First-principles data

* C₁₈F₁₂ (No. 15): rVV10 bulk elastic modulus 12 GPa
* TaNbAs2 (Imm2), -2.4% biaxial strain in the (001) plane: PBEsol+DMFT largest local d moment surviving at long times in the paramagnet 0.020 μ_B, largest instantaneous d-shell magnetic moment 1.724 μ_B, effective mass enhancement 1.049
* C4H4Cl2 (P-1), at 1.5 GPa: rVV10 (remark: doubtful) orientationally averaged effective hole mass (harmonic average) 2.847 m_0
* Pb2Cd2SnS5 (I4mm), +1% biaxial strain in the (110) plane: DFT-PBEsol total energy per atom referenced to zero strain 1.777 meV/atom, average in-plane stress (tensile positive) 1.330 GPa
* HfSiO₄ (No. 115): MS2 orientationally averaged effective hole mass (harmonic average) 3.494 m_0
* SnPtS4 (C2/m): MS2 orientationally averaged effective hole mass (harmonic average) 0.692 m_0
* Zr3Pt3Al2Ga (Amm2): WC electronic density of states near the Fermi level (within about 0.2 eV) 0.335 states/eV per atom
* ZrSnS₂Se₂, 2D form: DFT-r2SCAN (remark: doubtful) E_vac − E_CBM 6.3 eV
* HfV₂SiC₄ (No. 156): DFT-PBEsol formation energy per atom 0.0 eV/atom
* Sn₃Ge₇Si₂ (No. 8): TPSS (remark: doubtful: it includes the strain energy of another functional's geometry) formation energy per atom 0.1 eV/atom
* CdZn₅S₆ (No. 146), +1.5% [112̄0] uniaxial strain: DFT-HSE06 lattice parameter a 6.728 Å, cell parameter along the c axis 19.02 Å, mass density 4.178 g/cm³, average nearest-neighbor distance 2.366 Å, d_min(S–first shell) 2.338 Å, maximum first-shell S–neighbour separation r_max 2.523 Å
* In₂CO (No. 166), +1.6% (0001) biaxial strain: DFT-r2SCAN theoretical energy gap 0.0 eV
* CH₇Ga₃O (No. 2), under 1.5 GPa pressure: rVV10 (remark: without LO-TO splitting) highest phonon wavenumber at q = 0 (without LO–TO splitting) 2069 1/cm
* C₂₀H₈I₂Mn₂O₈S₂ (No. 2): DFT-r2SCAN (remark: doubtful: it includes the strain energy of another functional's geometry) formation energy per atom -0.3 eV/atom
* ordered AuCd₀.₅Zn₀.₅ (No. 123): DFT-PBEsol formation energy per atom -0.2 eV/atom
* CB₄Cl₆O (No. 160): rev-vdW-DF2 atomic volume 21 Å3/atom [experiment: volume 22.69 Å³/atom (292 K, diffraction)]